Simulation summary

[DFT-PBEsol] orthorhombic InGa2As2Sb in Imm2: lattice parameter along the a axis = 4.189 Å, b = 12.67 Å, unit cell dimension c = 5.952 Å, D_calc = 5.530 g/cm³, mean nearest-neighbour distance = 2.518 Å
[TPSS] rhombohedral Pb2Au3Sb3O8 in R32: average DOS within approximately ±0.4 eV of the Fermi level = 0.372 states/eV per atom
[DFT-PBEsol] orthorhombic TaSb2VO10 in Amm2, under biaxial strain of +2.25% in the (010) plane (remark: doubtful: the differences between the cells may be largely numerical noise or rounding): CBM effective mass = 0.47 m_0
[DFT-PBEsol] tetragonal FePdNiPt in P4/mmm, (001)-plane biaxial strain: +2.4%, cell clamped out of plane: computed E_gap = 0.00 eV
[DFT-PBEsol] PtPdSi2 in P21/m, -3% biaxial strain in the (010) plane: volume = 14.4 A^3/atom
[revPBE] BaPt2Te3 in P41212: CBM effective mass = 0.91 m_0
[DFT-PBEsol] rhombohedral K2CdSe2O6 in R-3m (remark: doubtful: it includes the strain energy of another functional's geometry): ΔEf = -1.33 eV per atom
[DFT-PBEsol] orthorhombic ordered AlP0.5As0.5 in Pmn21, under biaxial strain of -0.8% in the (001) plane: εs = 11.1
[DFT-PBEsol] Pb2SnNb3O9 in P4/mmm: volume = 13.1 A^3/atom
[SevenNet-l3i5 (machine-learned potential)] tetragonal Nb2PtCu in P4/mmm: arithmetic mean of the Voigt and Reuss shear moduli = 31.87 GPa, Hill-averaged Young's modulus = 90.20 GPa, elastic stiffness c11 = 190.1 GPa, elastic stiffness c12 = 183.4 GPa, elastic stiffness c13 = 148.2 GPa, elastic stiffness c33 = 258.2 GPa
[LAK] trigonal LaLuSc2O6 in P-3m1, under biaxial strain of -0.5% in the (0001) plane: direction-averaged hole mass mh (harmonic mean) = 2.004 m_0
[DFT-r2SCAN] LaScSi2O7 in C2: computed E_gap = 5.22 eV
[vdW-DF-C09] SnGeBi4S8 in C2/m: volume = 24.4 A^3/atom
[DFT-PBEsol] cubic FeCoPd2 in Fm-3m (remark: without LO-TO splitting): highest optical phonon frequency at Γ = 197 1/cm
[MACE-MPA-0 (machine-learned potential)] Li4Rh2CdPb in R3m: bulk modulus K = 61 GPa
[SevenNet-l3i5 (machine-learned potential)] rhombohedral CuNbO3 in R-3c: bulk modulus K = 200 GPa
[PW91] trigonal In2CeAs2 in P-3m1: net magnetization = 0.00 μ_B/atom
[WC] B2 RhFe in Pm-3m: average DOS within approximately ±0.2 eV of the Fermi level = 0.947 states/eV per atom, average Fermi velocity = 3.049 10⁵ m/s, spin polarization near EF = -77.93 %, largest atomic spin magnetic moment = 3.208 μB; vs observed: ordered moment 3 μB (CsCl structure, for Fe, neutron scattering)
[DFT-PBE] cubic PbZrO3 in Pm-3m (remark: doubtful: it includes the strain energy of another functional's geometry): total energy with respect to the Amm2 structure = 43.39 meV atom⁻¹
[DFT-r2SCAN] orthorhombic ordered Hf0.25Zr0.5Ti0.25O2 in Cmm2, under biaxial strain of -3% in the (001) plane: computed E_gap = 3.15 eV
[PET-OMAD-S (machine-learned potential)] trigonal HfTiTaN3 in P3m1: arithmetic mean of the Voigt and Reuss shear moduli = 135.9 GPa, Hill-averaged Young's modulus = 351.1 GPa, elastic stiffness c11 = 445.1 GPa, elastic stiffness c12 = 163.8 GPa, elastic stiffness c13 = 230.7 GPa, elastic stiffness c33 = 392.2 GPa
[DFT-PBE] tetragonal ordered Mn3Sn0.5Ge0.5C in P4/mmm, ε_[001] = +2%, uniaxial: average DOS within approximately ±0.2 eV of the Fermi level = 0.783 states/eV per atom, spin polarization near EF = -39.44 %, largest atomic spin magnetic moment = 1.645 μB, E_strain = 4.689 meV atom⁻¹
[SevenNet-l3i5 (machine-learned potential)] cubic NaAu2 in Fd-3m: lowest ω_opt(Γ) (< 0 if imaginary) = 41.31 1/cm
[CHGNet 0.3.0 (machine-learned potential)] monoclinic manganese thiochromite in C2/m, ε_[010] = -1.2%, uniaxial: volume = 17.5 A^3/atom; vs observed: unstrained MnCr2S4 (Fd-3m): volume 18.45 Å³/atom (diffraction)
[DFT-PBEsol] hexagonal CoAgCu2 in P6/mmm: average DOS within approximately ±0.4 eV of the Fermi level = 0.836 states/eV per atom, spin polarization near EF = -63.89 %, largest atomic spin magnetic moment = 1.701 μB
[PBE+U] Gd3Fe3Pb4 in I-43d: net magnetization = 1.51 μ_B/atom
[DFT-PBEsol] orthorhombic copper cobalt tin selenide in Fmm2: lattice parameter along the a axis = 7.915 Å, b = 7.973 Å, unit cell dimension c = 11.06 Å, D_calc = 5.907 g/cm³, mean nearest-neighbour distance = 2.370 Å, shortest Sn–X distance (X in the first shell) = 2.634 Å; vs observed: Cu2CoSnSe4 (tetragonal, I-42m): density 5.66 g/cm³ (X-ray density)
[DFT-PBEsol] ZrO2 in P42/nmc: volume = 11.1 A^3/atom; vs observed: volume 11.13 Å³/atom (diffraction)
[PET-MAD-S 1.6 (machine-learned potential)] tetragonal PbBiInTe4 in I-4m2: ΔEf = -0.26 eV per atom
[DFT-r2SCAN] monoclinic Na3Y3Se5S in Cm, at p = 4 GPa: distance from Na to its farthest first-shell neighbor = 2.960 Å, volume strain εV = -7.629 %
[optB86b-vdW] WTiMoS6, isolated sheet, uniaxial strain of +0.5% in the sheet plane, transverse to the shortest primitive vector: electron affinity (EA) = 5.97 eV
[DFT (LDA)] monoclinic InBAl2As4 in Pm, ε_[100] = -1.6%, uniaxial: distance from In to its farthest first-shell neighbor = 2.557 Å, avg. transverse strain εT = 0.552 %